Calculated properties

With DFT (PBE), we obtain for SrCaHf2O6 (P4/mmm) (on the lattice of SrPbHf2O6) an average nearest-neighbor distance of 2.238 Å and a mean bond length between the Ca site and its 12 nearest neighbours of 2.916 Å. Calculations on InCu3O2 (Pmma) (at p = 16 GPa) with r2SCAN meta-GGA yield a density of states within about 0.4 eV of the Fermi energy of 0.150 states/eV per atom. With MACE-MPA-0 (machine-learned potential), we obtain for Ca2AlTaO6 (I4/m) (at p = 16 GPa) an atomic volume of 11 Å³ per atom. Calculations on HfGeZrTiO8 (I-4) with DFT (PBEsol) yield a CBM effective mass of 2.37 mₑ. Calculations on ordered In0.5Al0.5As0.25Sb0.75 (Pmm2) with DFT (PBEsol) yield a hole conductivity effective mass (directional harmonic mean) of 0.072 mₑ, a modulus of rigidity (Hill average) of 25.56 GPa, an isotropic Young's modulus in the Voigt–Reuss–Hill (VRH) scheme of 65.75 GPa, a Poisson's ratio (Hill) of 0.286 and a theoretical Vickers hardness (H_v, empirical model) of 3.860 GPa. With r2SCAN meta-GGA, we obtain for TaP (P-6m2) (-2.25% (11-20) biaxial strain) a density of states within about 0.2 eV of the Fermi energy of 0.145 states/eV per atom, a ΔE vs. the undeformed cell of 21.49 meV atom⁻¹ and an average in-plane stress (σ_xx + σ_yy)/2 (tensile > 0) of -9.363 GPa. Calculations on TiV2NbO8 (Pmmm) ([100] axis strained by +1.6%, remaining dimensions unchanged) with DFT (PBE) yield an average nearest-neighbor distance of 1.988 Å, a shortest bond length from O to its first coordination sphere of 1.978 Å and a longest O–X distance (X = first-shell neighbor) of 2.002 Å. With MACE-MPA-0+D3(BJ) (machine-learned potential), we obtain for ordered K0.5Li0.5TaO3 (Cmmm) an incompressibility of 136 GPa. With MACE-MPA-0 (machine-learned potential), we obtain for Co7PtPd6 (P4/mmm) a modulus of rigidity (Hill average) of 91.23 GPa, an isotropic Young's modulus in the Voigt–Reuss–Hill (VRH) scheme of 235.0 GPa, an elastic constant C11 of 325.8 GPa, an elastic constant C12 of 72.03 GPa, an elastic constant C13 of 148.8 GPa and an elastic constant C33 of 272.5 GPa. With DFT (PBEsol), we obtain for Sc7YN8 (C2/m) (remark: doubtful: it includes the strain energy of another functional's geometry) an E_form of -2.3 eV/atom. Calculations on Nb4S3Se4Te (P3m1) with optB88-vdW yield an E_form of -0.9 eV/atom. With DFT-LDA, we obtain for Li2TiGeO5 (P4/nmm) a CBM effective mass of 2.36 mₑ. Calculations on cubic BaF2 (Fm-3m) with PET-MAD-S 1.6 (machine-learned potential) yield an atomic volume of 20 Å³ per atom. Experiment gives BaF2 (Fm-3m) a volume of 19.86 Å³/atom (diffraction). Calculations on antifluorite Na2Se with PBE+D3(BJ) yield an atomic volume of 26 Å³ per atom. In the lab, it shows a volume of 26.31 Å³/atom (diffraction). Calculations on h-BN (P6_3/mmc) (uniaxially strained by -0.8% along [0001]) with rev-vdW-DF2 yield a lowest q = 0 optical phonon frequency ν_opt (minus sign if imaginary) of 37.22 cm^-1. Calculations on Ta3Si5 (P4/mmm) with DFT (PBE) yield a density of states within about 0.2 eV of the Fermi energy of 0.774 states/eV per atom.